First-principles data

When hexagonal PbSSeZn (space group P63mc) (P = 1 GPa) is calculated with LDA (remark: without LO-TO splitting), the top zone-centre optical mode is 292 1/cm.
We ran SevenNet-l3i5 (machine-learned potential) on SrPbCdO2Br2 (space group Cm) (remark: without LO-TO splitting) and found that its top zone-centre optical mode is 481 1/cm.
When orthorhombic Bi2S2Se (space group Immm) is calculated with MACE-MPA-0 (machine-learned potential) (remark: without LO-TO splitting), the top zone-centre optical mode is 210 1/cm.
When tetragonal Al3N2Sb (space group I-4m2) is calculated with GGA-PBEsol (remark: without LO-TO splitting), the top zone-centre optical mode is 712 1/cm.
When trigonal LuSi2SrZn2 (space group P-3m1) is calculated with GGA-PBEsol (remark: without LO-TO splitting), the top zone-centre optical mode is 345 1/cm.
We ran PET-MAD-S 1.6 (machine-learned potential) on tetragonal C4MoV4 (space group I4/m) (remark: without LO-TO splitting) and found that its top zone-centre optical mode is 694 1/cm.
When rhombohedral GeNaP (space group R3m) is calculated with PET-OMat-S (machine-learned potential) (remark: without LO-TO splitting), the top zone-centre optical mode is 362 1/cm.
When tetragonal aluminum antimonide (space group P42/mnm) is calculated with GGA-PBEsol (remark: without LO-TO splitting), the top zone-centre optical mode is 327 1/cm. Experiment gives AlSb (F-43m) a highest zone-centre phonon of 319 cm⁻¹ (infrared reststrahlen reflectivity).
When trigonal B2GaP3 (space group P3m1) (P = 16 GPa) is calculated with r²SCAN (remark: without LO-TO splitting), the top zone-centre optical mode is 830 1/cm.
When cubic F6PdSr (space group Fm-3m) ((001) biaxial strain, ε∥ = +3%, ε⊥ = 0) is calculated with HSEsol (remark: without LO-TO splitting), the top zone-centre optical mode is 630 1/cm.
We ran HSE12s on tetragonal AlY2Zn (space group P4/mmm) (remark: without LO-TO splitting) and found that its top zone-centre optical mode is 237 1/cm.
When tetragonal CdCu2S4Si (space group I-42m) is calculated with PET-OMAD-S (machine-learned potential) (remark: without LO-TO splitting), the top zone-centre optical mode is 504 1/cm.
We ran GGA-PBEsol on monoclinic In3P2Sb (space group Cm) (remark: without LO-TO splitting) and found that its top zone-centre optical mode is 311 1/cm. In experiments on In3P2Sb (alloy, F-43m), the highest zone-centre phonon is 295 cm⁻¹ (film, room-temperature Raman scattering).
When tetragonal CuInY (space group I4mm) is calculated with GGA-PBEsol (remark: without LO-TO splitting), the top zone-centre optical mode is 159 1/cm.
When orthorhombic C4HfSi3 (space group Amm2) (in the TiSi3C4 lattice) is calculated with PET-OMAD-S (machine-learned potential) (remark: without LO-TO splitting), the top zone-centre optical mode is 879 1/cm.
When rhombohedral BiInO6SbSc (space group R3) (P = 2 GPa) is calculated with r²SCAN (remark: without LO-TO splitting), the top zone-centre optical mode is 690 1/cm.
When orthorhombic BrH2I3Tl2 (space group Fmm2) is calculated with r²SCAN (remark: without LO-TO splitting), the top zone-centre optical mode is 1251 1/cm.
When MgCd2Zn2Te5 (space group R3m) is calculated with GGA-PBEsol (remark: without LO-TO splitting), the top zone-centre optical mode is 273 1/cm.
When TiFe5 (space group F-43m) (at 5 GPa) is calculated with CHGNet 0.3.0 (machine-learned potential) (remark: without LO-TO splitting), the top zone-centre optical mode is 375 1/cm.
When cubic InNiScZn (space group F-43m) is calculated with GGA-PBEsol (remark: without LO-TO splitting), the top zone-centre optical mode is 240 1/cm.
We ran r2SCAN+D3(BJ) on PoCl (space group C2/m) (+1.5% biaxial strain in the (001) plane) (remark: without LO-TO splitting) and found that its top zone-centre optical mode is 252 1/cm.
When Mg3CdTe4 (space group P-43m) is calculated with GGA-PBEsol (remark: without LO-TO splitting), the top zone-centre optical mode is 266 1/cm.
We ran GGA-PBEsol on rhombohedral Cd2Pt3Si (space group R-3m) (remark: without LO-TO splitting) and found that its top zone-centre optical mode is 347 1/cm.
We ran HSE on Cd2GeTe4 (space group I-4) (on the lattice of Hg2GeTe4) (remark: without LO-TO splitting) and found that its top zone-centre optical mode is 242 1/cm.